Compound  Space group  System  Functional  Result  measured
LaCoO3 (lanthanum cobalt oxide)  Imma  FM state  PBEsol  DOS at EF 0.832 states/eV per atom; DOS spin polarization near EF -75.09 %; largest local magnetic moment (spin contribution) 1.271 μ_B  -
monoclinic elemental selenium  P21/c  -  LDA  volume 27.3 Å3/atom  volume = 30.28 Å³/atom (diffraction)